Simulation summary

compound; symmetry; system; functional; remark; average volume per atom [Å³/atom]; measured
Cd5Pb3Te8 (cadmium lead telluride); Cm, no. 8; -; GGA-PBE; -; 36.4; -
Sb4Se3Te3; P-1, no. 2; (001) biaxial strain, ε = +1%; PBE+D3(BJ); doubtful: it relaxed to a cell whose proportions differ from the given one's by over 8%; 29.2; -
Co-Ni-Cu compound CoNiCu; I4mm, no. 107; under uniaxial strain of +1% in the [110] direction; EAM (force field); -; 11.3; -
BiYO2Te; I4mm, no. 107; -; PET-OMat-S+D3(BJ) (machine-learned potential); -; 19.3; -
Au-Cu-Sn compound AuCu3Sn4; C2/m, no. 12; -; GGA-PBE; -; 20.5; -
NaLiNb2O6 (sodium lithium niobium oxide); R3, no. 146; (11-20) biaxial strain, ε = -0.8%; PET-OMAD-S+D3(BJ) (machine-learned potential); -; 11.0; -
tetragonal PbTiO3; P4mm; -; MACE-MPA-0+D3(BJ) (machine-learned potential); -; 13.0; volume 12.67 Å³/atom (158 K, diffraction)
In2GaAs3 (indium gallium arsenide); I-4m2, no. 119; -; PBE+D4; -; 26.8; -
Ti2MoFe; P2/m; +1% uniaxial strain along [001]; EAM (force field); -; 15.4; -
yttrium niobate; P-4m2, no. 115; -; LDA; -; 11.0; YNbO4 (C2/c): volume 12.36 Å³/atom (diffraction)
KScSn2O6 (potassium scandium tin oxide); Amm2, no. 38; -; GGA-PBEsol; -; 13.2; -
Li-Pb-Sn compound Li2PbSn; P4/mmm, no. 123; -; SCAN; -; 20.9; -
HfSnO4 (hafnium tin oxide); P-42_1m, no. 113; -; r²SCAN; -; 12.3; -
Ge2Bi2Te5; Cm, no. 8; -; vdW-DF; -; 36.7; -
chalcopyrite silver gallium telluride; -; -; GGA-PBE; -; 31.5; volume 29.51 Å³/atom (diffraction)
CdZnTe2 (cadmium zinc telluride); P-4m2, no. 115; under uniaxial strain of +1.6% in the [001] direction; GGA-PBE; -; 32.9; -
GaAlB2N4; Cm; -; MACE-MPA-0 (machine-learned potential); -; 8.4; -
AlBP2; P3m1, no. 156; -; PET-MAD-S 1.6 (machine-learned potential); -; 15.9; -
Bi3N5; Imm2; -; LDA; -; 14.5; -
NaO3Br; P2_13, no. 198; -; GGA-PBEsol; -; 14.9; volume 15.09 Å³/atom (diffraction)
orthorhombic zinc germanium nitride; -; under uniaxial strain of -1.5% in the [010] direction; CHGNet 0.3.0 (machine-learned potential); -; 11.6; unstrained ZnGeN2 (Pna21): volume 11.40 Å³/atom (diffraction)
alpha-cristobalite SiO2; P43212; -; MACE-MPA-0 (machine-learned potential); -; 15.5; volume 14.11 Å³/atom (10 K, diffraction)
SbNbCl8; Cmmm; -; optB88-vdW; -; 27.1; -
Mn2Al2PbSi (manganese aluminum lead silicide); P4mm, no. 99; spin polarisation off; LDA; -; 15.4; -
TiZrCN; R3m, no. 160; -; GGA-PBEsol; -; 11.0; -
Mn6ZnGaN2 (manganese zinc gallium nitride); Fm-3m, no. 225; -; PET-OMat-S (machine-learned potential); -; 10.9; -
BAlAsSb; P3m1, no. 156; -; GGA-PBEsol; -; 20.5; -
CdMg3SSe3; R3m, no. 160; -; GGA-PBEsol; -; 25.7; -
Zr2SiO3; P-6m2, no. 187; -; GGA-PBEsol; -; 12.9; -
Al3InGaN5; R3m; -; SevenNet-l3i5 (machine-learned potential); -; 9.6; -
In2Al3As5; R3m; -4.5% biaxial strain in the (0001) plane; GGA-PBEsol; -; 23.4; -
cubic ZrO2; Fm-3m; at 1.5 GPa; PET-OMat-S (machine-learned potential); -; 11.1; ZrO2 (Fm-3m) at ambient pressure: volume 11.34 Å³/atom (diffraction)